According to DFT-r2SCAN, Ir₁₉Ca₅P₁₂ (P6̄2m) has a reflectance at 450 nm of 45 %, a reflectance at 550 nm of 47 %, a reflectance at 633 nm of 45 % and a reflectance at 650 nm of 45 %.
According to DFT-r2SCAN, AgMg₂BaGe (I4mm) has an average interband contribution to Im(ε) in the 800–2500 nm range of 14.
According to DFT-r2SCAN, AgBa₄ (Fdd2) has a ρλ along the worst axis of 89.6 ×10⁻¹⁶ Ω m².
At the DFT-r2SCAN level, La2InGa3 (Fmmm) shows a formation enthalpy of -0.76 eV per atom.
At the r2SCAN+rVV10 level, C20H20O6 (P-1) shows a volume of 9.0 Å3/atom. In experiments on it, the volume is 9.52 Å³/atom (100 K, diffraction).
At the DFT-r2SCAN level, Cu₆Pd₁₂Hf (R3̄) shows a ρλ along the worst axis of 28.0 ×10⁻¹⁶ Ω m².
At the r2SCAN+rVV10 level, YPm₂K₃Se₆ (C2/m) shows an energy separation between the two highest valence bands of 0.00 eV.
At the DFT-r2SCAN level, WAg₂Te₄O₁₂ (C2/c) shows an energy above hull (E_hull) of 0.0 meV/atom, a cohesive energy of 4.20 eV per atom, a calculated density of 6.51 g/cm^3 and an energy of formation including the spin-orbit interaction of -1.187 eV per atom.